Simulation summary

Crystal	Symmetry	Case	Method	Volume [Å³ per atom]	observed
CaMgCd2Cl8	P2/m	-	MACE-MPA-0+D3(BJ) (machine-learned potential)	24.3	-
brookite O$_{2}$Ti	-	under biaxial strain of -4.5% in the (001) plane	GFN1-xTB (tight binding)	9.1	unstrained O2Ti (Pbca): volume = 10.72 Å³/atom (diffraction)
Co$_{2}$Fe$_{4}$NiPt	#12	under biaxial strain of +1% in the (001) plane	PET-OMat-S (machine-learned potential)	12.2	-
RhCu	P-6m2	+1% biaxial strain in the (0001) plane	DFT-PBEsol	12.9	-